Calculated properties

- zinc-blende GaP [F-43m], (110) surface, 5.8 Å film: PBE0@PBE ionisation energy 6.19 eV; vs measured: ionisation energy = 5.95 eV ((110) face)
- rhombohedral In2GaAlN4 [R3m], (11-20) face, 6.7 Å thick film: DFT-PBEsol ionisation energy 5.40 eV
- trigonal ordered Cd0.5Zn0.5Te [P3m1], (11-20) face, 9.0 Å thick film: HSE06@PBE ionisation energy 5.87 eV
- beta-Ag2Te [P21/c], (010) surface, 4.5 Å film: r²SCAN+D4 ionisation energy 4.45 eV